According to hybrid DFT (HSE06), VSc<sub>2</sub>AsO<sub>8</sub> in Amm2 (+0.75% (001) biaxial strain) has an E<sub>onset</sub> (α = 10 μm⁻¹) of 5.490 eV, an optical reflectivity at a wavelength of 589 nm of 9.551 %, a refractive index at a wavelength of 589 nm of 1.895, an imaginary part of the refractive index at 589 nm of 0.000, a refractive index at a wavelength of 193 nm of 1.979 and an imaginary part of the refractive index at 193 nm of 0.689. At the PET-MAD-S 1.6 (machine-learned potential) level, RbAuF6 in R-3m shows a G<sub>Hill</sub> of 9.68 GPa, a Hill Young's modulus E<sub>H</sub> of 24.68 GPa, an elastic stiffness constant C<sub>11</sub> of 34.71 GPa, an elastic stiffness constant C<sub>12</sub> of 13.47 GPa, an elastic stiffness constant C<sub>13</sub> of 6.53 GPa and an elastic stiffness constant C<sub>33</sub> of 41.97 GPa. According to M06-HF, C18H12Br4 in P-1 has a theoretical energy band gap of 6.7 eV. At the TPSS level, Zr3NbAl2C2 in P3m1 shows an electronic density of states near the Fermi level (within about 0.4 eV) of 0.393 states/eV per atom. At the GFN1-xTB (tight binding) level, Ga4AlBAs6 in P3m1 (remark: without LO-TO splitting) shows a highest optical phonon frequency at Γ of 588 cm-1. According to DFT (r2SCAN), RuMn<sub>4</sub>Nb<sub>5</sub> in P4/mmm has a V/N of 15 Å^3/atom. At the SevenNet-0 (machine-learned potential) level, GaCu<sub>2</sub>Y<sub>2</sub> in Cmmm shows a G<sub>Hill</sub> of 17.60 GPa, a Hill Young's modulus E<sub>H</sub> of 48.54 GPa, a Poisson's ratio (Voigt–Reuss–Hill average) of 0.379, a longitudinal sound velocity v<sub>l</sub> (polycrystalline) of 3.823 km s⁻¹, a S-wave velocity of the polycrystalline material of 1.688 km s⁻¹ and a θ<sub>D</sub>^el of 208.5 K. According to BEEF-vdW, Zn<sub>3</sub>Be<sub>3</sub>S<sub>4</sub>Te<sub>2</sub> in P3m1 has a formation enthalpy of -0.7 eV/atom. At the vdW-DF-C09 level, La<sub>2</sub>GeBr<sub>2</sub> in P-3m1 shows a V/N of 32 Å^3/atom. At the DFT-PBEsol level, BiZn<sub>2</sub>I in P4/mmm shows a theoretical energy band gap of 0.0 eV. At the DFT-PBEsol level, GeSi7 in P-4m2 shows a V/N of 20 Å^3/atom. According to hybrid DFT (HSE06), Ru3Al4 in R-3m (remark: doubtful: it includes the strain energy of another functional's geometry) has a formation enthalpy of -0.7 eV/atom. At the r²SCAN-L level, GaAu<sub>4</sub>Ca<sub>2</sub>Ge<sub>3</sub> in P-4m2 (+0.5% [001] uniaxial strain) shows an electronic density of states near the Fermi level (within about 0.2 eV) of 0.414 states/eV per atom. At the DFT-PBEsol level, InZn<sub>2</sub>FeN in P4/mmm (remark: not the ground state) shows a lowest Γ-point phonon frequency excluding acoustic modes (imaginary reported as negative) of -147.2 cm-1. At the r²SCAN+D3(BJ) level, C<sub>6</sub>F<sub>4</sub>I<sub>2</sub> in P2<sub>1</sub>/c (-2% (001) biaxial strain) shows a theoretical energy band gap of 3.3 eV. At the DFT-PBEsol level, In<sub>3</sub>Cr<sub>2</sub>Hf<sub>3</sub> in Immm (remark: not the ground state) shows a bulk modulus of 111 GPa. According to AM05, MnCd<sub>3</sub>Te<sub>4</sub> in R3m has a V/N of 34 Å^3/atom. According to DFT-PBEsol, Cd3S2Te in P63mc has an elastic stiffness constant C<sub>44</sub> of 12.00 GPa, a Poisson's ratio (Voigt–Reuss–Hill average) of 0.374, a longitudinal sound velocity v<sub>l</sub> (polycrystalline) of 3.671 km s⁻¹, a S-wave velocity of the polycrystalline material of 1.646 km s⁻¹ and a θ<sub>D</sub>^el of 182.7 K. At the DFT-PBEsol level, AlSbSSe<sub>3</sub> in P1 shows a m<sub>e</sub>* of 0.49 mₑ. According to DFT-PBEsol, Zn<sub>2</sub>Hg<sub>2</sub>STe<sub>3</sub> in R3m has a formation enthalpy of -0.3 eV/atom. Experimentally, Ag3PO4 (P-43n) has a refractive index of 1.975 (powder, at 589 nm, grain immersion in index oils). According to MS0, silver(I) phosphate in P-43m has an E<sub>onset</sub> (α = 10 μm⁻¹) of 3.864 eV, an optical reflectivity at a wavelength of 589 nm of 12.10 %, a refractive index at a wavelength of 589 nm of 2.039, an imaginary part of the refractive index at 589 nm of 0.207, a refractive index at a wavelength of 193 nm of 1.928 and an imaginary part of the refractive index at 193 nm of 0.630. According to LAK, B2 rhodium aluminide in Pm-3m has an electronic density of states near the Fermi level (within about 0.2 eV) of 0.256 states/eV per atom and a mean magnitude of the group velocity on the Fermi surface of 5.820 10⁵ m/s. At the rev-vdW-DF2 level, Na2PdCl6 in R-3 shows an elastic stiffness constant C<sub>33</sub> of 20.09 GPa, an elastic stiffness constant C<sub>44</sub> of 9.08 GPa and a Poisson's ratio (Voigt–Reuss–Hill average) of 0.279. According to DFT (LDA), LiSc2BiO6 in R3 (R3 order with 75% unlike pairs) has a theoretical energy band gap of 2.3 eV. According to hybrid DFT (HSE06), Ag<sub>2</sub>POF<sub>5</sub> in Imm2 (in the Ag<sub>2</sub>AsOF<sub>5</sub> lattice) (remark: doubtful) has a hole conductivity effective mass (directional harmonic mean) of 7.677 mₑ. At the DFT (LDA) level, Cd<sub>8</sub>SeTe<sub>7</sub> in Pmm2 (in the Hg<sub>8</sub>SeTe<sub>7</sub> lattice) shows a m<sub>e</sub>* of 0.03 mₑ. According to vdW-DF3-opt1, WYN<sub>3</sub> in R3c has a V/N of 12 Å^3/atom. According to DFT (r2SCAN), VCsS<sub>2</sub>O<sub>8</sub> in C2/m has a net magnetic moment μ of 0.2 μB/atom. According to PET-OMAD-S (machine-learned potential), InNaAs in P-1 has a lowest Γ-point phonon frequency excluding acoustic modes (imaginary reported as negative) of 71.44 cm-1. At the DFT (r2SCAN) level, Zn<sub>2</sub>BaCs<sub>2</sub>Se<sub>4</sub> in C2/m shows a G<sub>Hill</sub> of 12.42 GPa, a Hill Young's modulus E<sub>H</sub> of 30.66 GPa, a Poisson's ratio (Voigt–Reuss–Hill average) of 0.234, a longitudinal sound velocity v<sub>l</sub> (polycrystalline) of 2.764 km s⁻¹ and a S-wave velocity of the polycrystalline material of 1.629 km s⁻¹. At the MS-PBEl level, Cu<sub>4</sub>KS<sub>3</sub> in P4/mmm (+2% (001) biaxial strain) shows an electronic density of states near the Fermi level (within about 0.2 eV) of 0.508 states/eV per atom. At the DFT (r2SCAN) level, Sn<sub>2</sub>Zr<sub>5</sub>C<sub>3</sub> in R-3m (in the Zr<sub>5</sub>Zn<sub>2</sub>C<sub>3</sub> lattice) shows an electronic density of states near the Fermi level (within about 0.2 eV) of 0.264 states/eV per atom.